At the HSEsol level, a (010)-oriented surface of monoclinic MgGa2GeO6 in C2/c (10.4 Å film) shows a calculated lowest direct bandgap of 3.719 eV.
At the HISS level, a (100)-oriented surface of tetragonal LaVO4 in P4/nbm (11.5 Å film) shows a calculated lowest direct bandgap of 5.180 eV.
According to hybrid DFT (HSE06), a (110)-oriented surface of orthorhombic InGaSb2 in Pmc2_1 (11.6 Å film) has a calculated lowest direct bandgap of 1.196 eV. Experimentally, bulk Ga0.5In0.5Sb (alloy, F-43m) has a band gap of 0.34 eV.
At the TASK level, AgCuS in Pnma shows a calculated lowest direct bandgap of 0.837 eV. When AgCuS (room-temperature orthorhombic (beta), Cmc21) is measured, the band gap is 0.9 eV (optical diffuse reflectance).
According to DFT (r2SCAN), a (11-20)-oriented surface of trigonal Ga3AlPAs3 in P3m1 (9.9 Å film) has a calculated lowest direct bandgap of 1.902 eV.
At the HISS+SOC level, the (11-20) surface of Th2N2S in P-3m1 (12.0 Å film) shows a calculated lowest direct bandgap of 2.683 eV.
At the HISS level, the (11-20) surface of CdHg3S2Te2 in R3m (4.4 Å film) shows a calculated lowest direct bandgap of 2.435 eV.
According to HSE12, a (11-20)-oriented surface of hexagonal Sr2Zn2GeSn in P-6m2 (8.9 Å film) has a calculated lowest direct bandgap of 0.803 eV.
At the DFT (PBEsol) level, a (0001)-oriented surface of rhombohedral Bi2S3 in R-3c (9.3 Å film) shows a calculated lowest direct bandgap of 1.193 eV. As measured, Bi2S3 (Pnma) has a smallest direct gap of 1.7 eV (electrodeposited film).
According to rev-vdW-DF2, tetragonal PbFI in P4/nmm has a calculated lowest direct bandgap of 1.743 eV.
At the hybrid DFT (HSE06) level, the (010) surface of CuGa2AsSe2 in Cmc21 (3.4 Å film) shows a calculated lowest direct bandgap of 2.457 eV.
At the HISS level, a sheet of hexagonal MoTe2 in P-6m2 (1 layer) shows a calculated lowest direct bandgap of 1.515 eV and a hole effective mass (harmonic mean over directions) of 0.526 m_0. As measured, MoTe2 (P63/mmc) has a smallest direct gap of 1.06 eV (roughly, as the A exciton's energy, at an unstated temperature, by spectroscopic ellipsometry, on exfoliated multilayer flakes).
At the sX-LDA level, a sheet of rhombohedral CaBi2O4 in R-3m (2 layers) shows a calculated lowest direct bandgap of 3.402 eV.
At the HSEsol level, a (11-20)-oriented surface of hexagonal Y2AsSb in P6_3/mmc (6.2 Å film) shows a calculated lowest direct bandgap of 0.499 eV.
According to DFT (r2SCAN), the (100) surface of InAl2As2Sb in I-4m2 (4.2 Å film) has a calculated lowest direct bandgap of 1.784 eV.
According to HISS, a (100)-oriented surface of orthorhombic Ag2SnS2Te in Cmc2_1 (6.1 Å film) has a calculated lowest direct bandgap of 2.671 eV.